Computed values

At the MS2 level, Pd7Zn (Fm-3m, No. 225) shows an E_form of -0.2 eV per atom.
At the WC level, K3BP2 (C2/c) shows a mean atomic volume of 28 A^3/atom. As measured, K3BP2 (C2/c) has a volume of 29.20 Å³/atom (diffraction).
At the r2SCAN meta-GGA level, inverse Heusler Fe2CoSi (F-43m) shows a unit-cell parameter a of 5.566 angstrom, a volumetric mass density of 7.655 g cm⁻³, an average nearest-neighbor distance of 2.410 angstrom, a smallest first-neighbour distance of iron of 2.410 angstrom and a first-shell Fe bond distance (max.) of 2.410 angstrom. In the lab, it shows a = 5.64 Å (polycrystal, 295 K, powder X-ray diffraction).
According to rMS-RPBEl, Ir3Cu (Pmmm, No. 47) has a mean atomic volume of 13 A^3/atom.
According to HSE06 hybrid DFT, Ru2AlSi (Fm-3m, No. 225) (+1% uniaxial strain along [110]) (remark: without LO-TO splitting) has a highest Γ-point phonon frequency of 366 cm-1.
At the PET-OMat-S (machine-learned potential) level, Hf2ZrCo3Ni3Ga3 (Imm2) shows a mean atomic volume of 14 A^3/atom.
At the DD-r²SCANH level, rutile stannic oxide (+3% shear strain between [100] and [001]) shows a computed band gap of 3.7 eV. When unstrained SnO2 (P42/mnm) is measured, the band gap is 3.6 eV (300 K, optical).
At the r2SCAN meta-GGA level, chalcopyrite ZnGeSb2 (I-42d, No. 122) (+3% biaxial strain in the (001) plane) shows an ε_zz (z normal to the (001) plane) of -2.807 %.
At the v2-sregTM level, ScCu2YO4 (P-3m1) (remark: doubtful) shows a hole effective mass m_h* harmonically averaged over directions of 4.831 m0.
At the DFT (PBEsol) level, CdMg6S7 (R3m, No. 160) shows an elastic modulus C13 of 39.86 GPa, an elastic modulus C33 of 94.30 GPa, an elastic modulus C44 of 15.64 GPa, a Poisson's ratio (Voigt–Reuss–Hill average) of 0.359, an isotropic aggregate V_P of 5.729 km/s and a polycrystalline shear wave velocity of 2.683 km/s.
According to HSE06+D3, YHBrI (P63mc, No. 186) (+1% uniaxial strain along [0001]) has a ⟨ε_⊥⟩ of -0.031 %.
At the r²SCAN+rVV10 level, Ti2CdCl4 (C2/m, No. 12) (at 2 GPa) (remark: without LO-TO splitting) shows a highest Γ-point phonon frequency of 397 cm-1.
According to MACE-MPA-0 (machine-learned potential), NbMo3C2N2 (P-3m1, No. 164) has an E_form of -0.2 eV per atom.
At the r2SCAN meta-GGA level, MgCdGe2Bi3As (P1, No. 1) shows an average DOS within approximately ±0.4 eV of the Fermi level of 0.079 states/eV per atom.
At the HSE06+D3(BJ) level, Au4H4SeS3 (Cm, No. 8) shows a computed lowest direct bandgap of 2.458 eV.
At the HSE06 hybrid DFT level, MgGaP (P4/nmm, No. 129) shows a computed band gap of 0.0 eV.
At the r2SCAN meta-GGA level, Hf2CuAs4 (P-4m2, No. 115) shows an average DOS within approximately ±0.2 eV of the Fermi level of 0.175 states/eV per atom.
According to DFT-LDA, lead diiodide (Cmc21, No. 36) has a mean atomic volume of 39 A^3/atom. As measured, PbI2 (R-3m) has a volume of 41.84 Å³/atom (diffraction).
According to HSE03, ordered W0.5Mo0.5C (P-6, No. 174) has an average DOS within approximately ±0.4 eV of the Fermi level of 0.175 states/eV per atom.
At the MACE-MPA-0 (machine-learned potential) level, ordered Sr0.5Ca0.5ScNO (Pm, No. 6) shows a mean atomic volume of 17 A^3/atom.
According to r2SCAN meta-GGA, Ag2ZnSiS2TeSe (Cm, No. 8) has a hole effective mass m_h* harmonically averaged over directions of 0.586 m0, a highest Γ-point phonon frequency of the simulation cell of 451.8 cm-1 and an Ag2ZnSiS2Se2–Ag2ZnSiS2Te2 mixing energy (Fmm2 endmembers as reference) of -2.653 meV atom⁻¹.
According to DFT (PBEsol), CsTlCaBrI3 (Imm2, No. 44) has an E_form of -1.5 eV per atom.
According to r2SCAN meta-GGA, InGaAlAs3 (Cm, No. 8) has a unit-cell parameter a of 13.63 angstrom, a lattice parameter b of 4.105 angstrom, a lattice constant c of 5.822 angstrom, a volumetric mass density of 4.919 g cm⁻³, an average nearest-neighbor distance of 2.481 angstrom and a conventional-cell β of 115.3 degrees.
According to PBEsol on HSE06 bands with spin–orbit coupling, magnesia has a direction-averaged μ_e at 300 K of 321.1 cm²/Vs, an electron mobility μ_e in the loading direction at T = 300 K of 321.1 cm²/Vs and a mean transverse electron mobility (⊥ to the loading axis, 300 K) of 321.1 cm²/Vs. Measurements on MgO (Fm-3m) find an electron mobility of 10 cm²/(V s).